{"compound": "Mg2In4Se3S5", "space_group": "Cm, No. 8", "method": "r²SCAN+rVV10", "bulk modulus B [GPa]": 69}
{"compound": "Be2InGa3Sn2As8", "space_group": "P-4, No. 81", "method": "r²SCAN", "ΔH_f [eV/atom]": -0.34}
{"compound": "AlRe3O12", "space_group": "R3m, No. 160", "method": "r²SCANh", "calculated E_g^dir [eV]": 5.04, "theoretical density [g/cm^3]": 4.74, "energy relative to the most stable decomposition products [meV per atom]": 17}
{"compound": "Tl2Sn2S5 (13-2) surface", "space_group": "C2/c, No. 15", "method": "r²SCAN+rVV10", "surface energy σ [J/m²]": 0.36}
{"compound": "YPt3O6", "space_group": "Cmmm", "method": "PBEsol", "net magnetic moment μ [Bohr magnetons per atom]": 0.00}
{"compound": "PdCl2", "space_group": "Pnnm, No. 58", "method": "HSE06", "calculated E_g^dir [eV]": 2.71}
{"compound": "CeZr7O16", "space_group": "I-4m2, No. 119", "method": "r²SCAN", "bulk modulus B [GPa]": 185}
{"compound": "Ag2SnTe3", "space_group": "Cmc2_1, No. 36", "method": "r²SCAN+rVV10", "ΔH_f [eV/atom]": -0.11}
{"compound": "YBC5", "space_group": "Amm2, No. 38", "method": "r²SCAN", "ΔH_f [eV/atom]": -0.19}
{"compound": "Tl2BaSnTe4", "space_group": "Ama2, No. 40", "method": "HSE06", "calculated band gap [eV]": 1.21}
{"compound": "NaSc2B2O2", "space_group": "R-3m, No. 166", "system": "spin-orbit: if heavy", "method": "phonons alone in r²SCAN, at 300 K", "phonon-limited electrical resistivity at 300 K [μΩ cm]": 109.90, "conduction-electron mean free path at 300 K calculated with r2SCAN plus any correction for spin-orbit interaction [nm]": 3.5}
{"compound": "CaHfO3", "space_group": "R-3, No. 148", "system": "temperature: 300", "method": "r²SCAN", "lattice thermal conductivity along the most conductive direction at 300 K (BTE, r2SCAN) [W/(m·K)]": 10.51, "mean κ_lat at 300 K with no phonon–isotope scattering (r2SCAN phonon BTE) [W/(m·K)]": 9.73, "Γ_4ph/Γ_total of heat-carrying phonons at 300 K (r2SCAN, BTE) [%]": 3.4, "Λ_50 at 300 K (phonon BTE, r2SCAN) [nm]": 83.8, "a-axis lattice thermal conductivity at 300 K (r2SCAN, phonon BTE) [W/(m·K)]": 10.51, "κ_ph(300 K) parallel to b from the Peierls–Boltzmann equation at the r²SCAN level [W/(m·K)]": 10.51}
{"compound": "Hf3Ti7O20 (010) surface", "space_group": "P2/c, No. 13", "method": "r²SCAN", "ionization potential (IP) [eV]": 7.84}
{"compound": "AlRhO3", "space_group": "P63/mmc", "system": "temperature: 300", "method": "HSE06", "lattice thermal conductivity along the c axis at 300 K (BTE, HSE06) [W/(m·K)]": 39.19}
{"compound": "Cu2HgSnSe4", "space_group": "P-42m, No. 111", "method": "r²SCAN+rVV10", "theoretical density [g/cm^3]": 6.50, "energy relative to the most stable decomposition products [meV per atom]": 17, "cohesive energy (E_coh) [eV/atom]": 3.20, "total DOS at the Fermi energy [per eV per atom]": 0.07, "experiment": "Cu2HgSnSe4 (tetragonal, I-42m): density 6.514 g/cm³ (calculated from lattice parameters, X-ray)"}
{"compound": "Ba2BiHfO6", "space_group": "Fm-3m, No. 225", "method": "r²SCAN", "calculated band gap [eV]": 0.00}
{"compound": "MgVS2", "space_group": "P4/mmm, No. 123", "method": "r²SCAN+rVV10", "atomic volume [Å³/atom]": 16.7}
{"compound": "La6MgCo2", "space_group": "Immm, No. 71", "method": "r²SCAN", "ΔH_f [eV/atom]": -0.04}
{"compound": "Ag2PbO2", "space_group": "C2/c, No. 15", "system": "temperature: 300", "method": "r²SCAN", "κ_ph ∥ c (300 K, BTE, r2SCAN) [W/(m·K)]": 2.34}
{"compound": "K2Cu2SeS", "space_group": "P-6m2, No. 187", "method": "r²SCAN+rVV10", "theoretical density [g/cm^3]": 3.92, "energy relative to the most stable decomposition products [meV per atom]": 29, "cohesive energy (E_coh) [eV/atom]": 3.46}
{"compound": "rock-salt GeS", "space_group": "Fm-3m", "method": "r²SCAN+D4", "atomic volume [Å³/atom]": 19.4, "experiment": "GeS (Pnma): volume 20.54 Å³/atom (diffraction)"}
{"compound": "LiAlSi7As2", "space_group": "P6_3mc, No. 186", "method": "r²SCAN", "G [GPa]": 40, "elastic modulus [GPa]": 100}
{"compound": "Sc2GaS4", "space_group": "R-3m, No. 166", "method": "r²SCAN", "net magnetic moment μ [Bohr magnetons per atom]": 0.00}
{"compound": "MgZr2", "space_group": "R-3m, No. 166", "method": "r²SCAN", "ΔH_f [eV/atom]": 0.04}